Simulation summary

mBJ predicts that Sc2MgSiO6 in R-3, rhombohedral has a calculated direct band gap of 5.965 eV.
DD-RSH-CAM predicts that C3H9Br2IS in C2/c, monoclinic (P = 4 GPa) has a calculated direct band gap of 4.465 eV.
HISS gives C8H8OS2 in P-1, triclinic (+1% equibiaxial strain in (001)) a calculated direct band gap of 3.120 eV and a reciprocal of the direction-averaged inverse hole effective mass of 3.922 m₀.
HLE17 gives intermetallic Ba2MgBi2 in Cmc21, orthorhombic ([010] axis strained uniaxially by -2.4%) a calculated direct band gap of 1.018 eV.
DFT-LDA predicts that the copper aluminum indium selenide Cu3Al2InSe6 in C2, monoclinic has a calculated direct band gap of 0.444 eV.
DFT (PBEsol) predicts that Pb2ZrO2Se2 in I4/mmm (+3% uniaxial strain along [110], other dimensions held) has a calculated direct band gap of 1.573 eV.
vdW-DF-cx gives the rubidium mercury gallium telluride RbHg2GaTe4 in I222, orthorhombic a calculated direct band gap of 1.279 eV.
evGW@r2SCAN gives hafnium dioxide (HfO2) in Pa-3, cubic a calculated direct band gap of 6.715 eV and a median energy of optical transitions of 11.42 eV. As measured, HfO2 (monoclinic, P21/c) has a smallest direct gap of 5.61 eV (powder, 300 K, diffuse reflectance).
r2SCANh gives the strontium magnesium zinc antimonide Sr4MgZnSb4 in Cm, monoclinic a calculated direct band gap of 1.490 eV.
HSE06+D3 gives C18H4Br4N4S4 in P-1, triclinic (P = 2 GPa) a calculated direct band gap of 1.993 eV.
optPBE-vdW gives LiGe2P3 in Cc a calculated direct band gap of 0.798 eV.
HSE06+D3 predicts that C8H6Se2 in P21/c, monoclinic (P = 3 GPa) has a calculated direct band gap of 3.250 eV and a reciprocal of the direction-averaged inverse hole effective mass of 1.659 m₀.
rMS-RPBEl gives C2H12Ga2N2 in P21/c, monoclinic (under +1.5% shear between [001] and [010]) a calculated direct band gap of 5.460 eV.
evGW0@r2SCAN gives TiMg8Si3Se16 in Pm, monoclinic a calculated direct band gap of 3.629 eV.
r2SCAN meta-GGA predicts that KTlZn2As2 in P-3m1 has a calculated direct band gap of 0.933 eV.
HSE06 hybrid DFT predicts that Cu3Mg2SbO6 in R-3c, rhombohedral (-1.6% equibiaxial strain in (10-10)) has a calculated direct band gap of 2.630 eV.
Hartree-Fock gives C5H5NO3 in Pnma, orthorhombic (P = 2 GPa) a calculated direct band gap of 11.54 eV.
evGW0@r2SCAN predicts that Si5Ge4Sn in Imm2, orthorhombic (P = 2 GPa) has a calculated direct band gap of 0.562 eV.
WC gives ZrHfSi2O8 in P-42m, tetragonal a calculated direct band gap of 2.267 eV.
CAM-B3LYP+SOC gives the yttrium aluminum nitride Y4Al3N7 in R3m, rhombohedral a calculated direct band gap of 4.890 eV.
HSE12s predicts that the titanium zinc bromide Ti2ZnBr4 in C2/m, monoclinic has a calculated direct band gap of 0.588 eV.
DFT-LDA gives Sr2AuO2I in R-3m a calculated direct band gap of 2.359 eV.
DFT (PBEsol) predicts that Ga5PAs2Sb2 in I-4m2, tetragonal (remark: doubtful: the gap is so narrow that the bands may be crossed or inverted) has a calculated direct band gap of 0.050 eV.
DFT-LDA predicts that Cd3MgSeTe3 in P3m1, trigonal (-3.6% equibiaxial strain in (0001)) has a calculated direct band gap of 0.294 eV.
HSE06 hybrid DFT predicts that sodium tantalum oxide (NaTaO3) in Cmcm, orthorhombic has a calculated direct band gap of 3.915 eV. Measurements on NaTaO3 (orthorhombic, Pnma) find a band gap of 4.1 eV (direct).
HSE06 hybrid DFT gives AlGa4AsP4 in Imm2, orthorhombic (under +4.5% shear between [100] and [010]) a calculated direct band gap of 2.096 eV, an energy difference ΔE with respect to the unstrained lattice of 5.078 meV atom⁻¹ and a τ of 1.730 GPa.
B1WC predicts that C26H16O2 in P21/c has a calculated direct band gap of 2.683 eV.
MS1 predicts that CIn4Cl6O in R3m, rhombohedral has a calculated direct band gap of 2.253 eV.
r2SCAN meta-GGA gives the strontium lanthanum indium oxide SrLaInO4 in I4mm, tetragonal a calculated direct band gap of 4.107 eV.
mBEEF gives CaOF in C2/m, monoclinic a calculated direct band gap of 4.934 eV.
HSEsol predicts that AlRbAsH in P63mc, hexagonal has a calculated direct band gap of 2.959 eV and a reciprocal of the direction-averaged inverse hole effective mass of 0.359 m₀.
HSE06 hybrid DFT gives the rubidium lead bromide Rb2PbBr4 in C2/m, monoclinic a calculated direct band gap of 3.874 eV.